Calculated properties

compound  symmetry  system  functional  result  lab value
WC-type niobium(III) nitride  -  -1% biaxial strain in the (11-20) plane  revPBE  density of states within about 0.2 eV of the Fermi level 0.115 states/eV per atom; Drude plasma energy (mean over directions) 1.601 eV; resistivity times mean free path, ρλ (mean over directions) 60.45 10⁻¹⁶ Ω m²; energy relative to the unstrained cell 4.979 meV/atom; mean in-plane stress, positive in tension -7.081 GPa  NbN (Fm-3m): plasma energy = 8.89 eV (film, Drude-Lorentz fit to a published dielectric function)
RuO2  P42/mnm  -  PBEsol  density of states within about 0.2 eV of the Fermi level 0.564 states/eV per atom  -
Ba (elemental barium)  Im-3m, cubic  -1.2% uniaxial strain along [111]  r2SCAN  density of states within about 0.2 eV of the Fermi level 1.236 states/eV per atom; mean Fermi velocity 3.964 10⁵ m/s; Drude plasma energy (mean over directions) 2.894 eV; Drude plasma energy (in the basal plane) 2.906 eV; Drude plasma energy (along c) 2.869 eV; resistivity times mean free path, ρλ (mean over directions) 25.76 10⁻¹⁶ Ω m²  -
TiTa3C4  P4/mmm, tetragonal  -  PBE  density of states within about 0.2 eV of the Fermi level 0.325 states/eV per atom  -
CsCl-type PtSc  -  -  r2SCAN  density of states within about 0.2 eV of the Fermi level 0.514 states/eV per atom; mean Fermi velocity 8.490 10⁵ m/s; Drude plasma energy (mean over directions) 7.558 eV; resistivity times mean free path, ρλ (mean over directions) 7.381 10⁻¹⁶ Ω m²  -
SrSi2  P6/mmm  on the lattice of SrGa2  PW91  density of states within about 0.2 eV of the Fermi level 0.615 states/eV per atom; mean Fermi velocity 6.240 10⁵ m/s  -
MoPt  Pmma  -  PBEsol  density of states within about 0.2 eV of the Fermi level 0.710 states/eV per atom; mean Fermi velocity 3.777 10⁵ m/s; Drude plasma energy (mean over directions) 5.101 eV; resistivity times mean free path, ρλ (mean over directions) 9.104 10⁻¹⁶ Ω m²  -
CaGe  Cmcm, orthorhombic  -  r2SCAN  density of states within about 0.2 eV of the Fermi level 0.348 states/eV per atom; Drude plasma energy (mean over directions) 2.923 eV; resistivity times mean free path, ρλ (mean over directions) 31.50 10⁻¹⁶ Ω m²  -